formula, symmetry, case, method, remark, result, experiment
CsCuSe, "Cmcm, #63", [100] axis strained uniaxially by -1.2%, MACE-MPA-0+D3(BJ) (machine-learned potential), -, "energy relative to the unstrained cell 0.249 meV/atom; uniaxial stress, positive in tension -0.192 GPa", -
ZrRhNiCu, Pmmm, +1.5% uniaxial strain along [001], HSE, -, volume 14 Å³/atom, -
YInSe2, "R-3m, #166", -, r²SCAN, -, volume 29 Å³/atom, -
SnS2, "R-3m, #166", -, PBEsol0, -, theoretical smallest direct gap 3.114 eV, "SnS2 (CdI2 type (C6), P-3m1): smallest direct gap = 2.88 eV (direct transition, optical absorption)"
NaAgHgGeSSe3, P1, +1% biaxial strain in the (010) plane, HSE, -, "theoretical smallest direct gap 1.269 eV; energy relative to the unstrained cell 0.671 meV/atom; mean in-plane stress, positive in tension 0.410 GPa", -
BeCu2SnTe4, "I-4, #82", [100] axis strained uniaxially by -0.8%, GGA-PBEsol, without LO-TO splitting, highest zone-center phonon frequency 439 cm-1, -
MgPb4S5, "Immm, #71", -, PET-OMAD-S (machine-learned potential), -, volume 24 Å³/atom, -
Ba2MgS2Br2, I4/mmm, +1% biaxial strain in the (100) plane, HSE, -, theoretical smallest direct gap 3.747 eV, -
BaZrF6, "Fm-3m, #225", -, GGA-PBEsol, -, shear modulus (Hill average) 14.91 GPa; Young's modulus (Hill average) 40.15 GPa; elastic constant C11 112.4 GPa; elastic constant C12 9.31 GPa; elastic constant C44 4.22 GPa, -
LaAg3Ga, "Cm, #8", -, GGA-PBEsol, -, lowest optical phonon at the zone centre (negative if imaginary) 39.12 cm⁻¹; electron-phonon coupling constant λ 0.663; electrons' mean free path at 300 K 3.860 nm, -
ordered YAl0.5Ga0.5O2S, "I4mm, #107", -, WC, -, volume 15 Å³/atom, -
Li2HgTe2, "I4/mmm, #139", -, HSE, -, theoretical smallest direct gap 1.219 eV; median energy of the optical transitions 5.212 eV, -
MgZr2Pd3, "P4/mmm, #123", -, PET-OMat-S (machine-learned potential), -, lowest optical phonon at the zone centre (negative if imaginary) 64.21 cm⁻¹, -
InGaTe2, P4/mmm, -, GGA-PBEsol, -, "resistivity times mean free path, ρλ (in the basal plane) 13.16 10⁻¹⁶ Ω m²; resistivity times mean free path, ρλ (along c) 12.62 10⁻¹⁶ Ω m²", -
RuCoPbO6, "P312, #149", at p = 8 GPa, MACE-MPA-0 (machine-learned potential), -, volume 11 Å³/atom, -
TeSbI, P3m1, -, r2SCAN+D3(BJ), -, volume 36 Å³/atom, TeSbI (C2/m): volume = 34.63 Å³/atom (diffraction)